Computed values

## periclase (MgO)
DFT-PBE results
hole conductivity effective mass (directional harmonic mean): 0.853 mₑ
Voigt–Reuss–Hill shear modulus: 120.0 GPa
Hill-averaged Young's modulus: 285.1 GPa
elastic tensor component C11: 275.1 GPa
elastic tensor component C12: 91.09 GPa
experimental value: shear modulus = 130.3 GPa (periclase, 298 K), Young's modulus = 320 GPa (cubic), C11 = 297.1 GPa (rocksalt, single crystal, Brillouin scattering), C12 = 96.4 GPa (rock salt, single crystal, 300 K, rectangular parallelepiped resonance)

## Co₂P in Fm3̄m
DFT-PBEsol results
lowest optical-branch frequency at the BZ center (negative for an imaginary mode): 312.4 1/cm

## NiCdCuAl in F4̄3m
DFT-PBE results
density ρ: 7.523 g/cm3
average nearest-neighbour interatomic distance: 2.657 Å
lattice parameter a: 6.136 Å
mean distance d_avg of the 8 nearest atoms from the Cd site: 2.657 Å

## epsilon-CoSi, -0.5% isotropic strain within the (001) plane
GFN1-xTB (tight binding) results
ΔE vs. the undeformed cell: 0.617 meV per atom
⟨σ∥⟩ (tension positive): -1.763 GPa

## W₂MoSi₆ in C222, -2% isotropic strain within the (001) plane
RPBE results
ΔE vs. the undeformed cell: 14.82 meV per atom
⟨σ∥⟩ (tension positive): -8.979 GPa

## AgInOSe in P3m1
DFT-r2SCAN results
density of electronic states g(E) within roughly 0.2 eV on either side of the Fermi level: 0.435 states/eV per atom

## InGa₇Te₈ in P3m1
PBE+D3(BJ) results
ΔHf: -0.30 eV/atom

## In₂Ga₃AlP₆ in Cm, uniaxial strain ε = +1.5% along [010]
PET-OMAD-S (machine-learned potential) results
ΔE vs. the undeformed cell: 1.521 meV per atom
uniaxial stress (+ tensile, − compressive): 1.492 GPa

## B₂AlP₃ in Imm2
SevenNet-l3i5 (machine-learned potential) results
Voigt–Reuss–Hill shear modulus: 70.74 GPa
Hill-averaged Young's modulus: 183.8 GPa
Poisson's ratio (Voigt–Reuss–Hill average): 0.299
empirical Vickers hardness estimate: 10.68 GPa
longitudinal sound velocity vl (polycrystalline): 9.326 km/s
transverse acoustic velocity vT in polycrystalline form: 4.994 km/s

## ZnAl₂GeO₆ in P6̄m2
DFT-PBEsol results
ΔHf: -2.06 eV/atom

## Sr₂CP₂Cl₂ in C2/m, -1% isotropic strain within the (001) plane
PET-OMat-S+D3(BJ) (machine-learned potential) results
lowest optical-branch frequency at the BZ center (negative for an imaginary mode): 46.34 1/cm

## InGaS₂ in P6̄m2
PBE+D3(BJ) results
cell volume per atom: 23.8 Å3/atom

## ZrSSe in P-3m1
r2SCAN+D3(BJ) results
calculated Eg: 0.55 eV
experimental value: band gap = 1.46 eV (single crystal, n-type, approximate)

## InGaO₃ in Cm, +3% strain along the [010] axis, no transverse cell relaxation
PBE+D3 results
conduction-band effective mass: 0.15 mₑ

## HfZrO₄ in Pc, uniaxial strain ε = +2.25% along [001]
PET-OMat-S (machine-learned potential) results
cell volume per atom: 12.0 Å3/atom

## MgBe₂N₂ in P3̄m1
HSE06@PBE results
calculated smallest valence-to-conduction band gap at the same k-point: 6.519 eV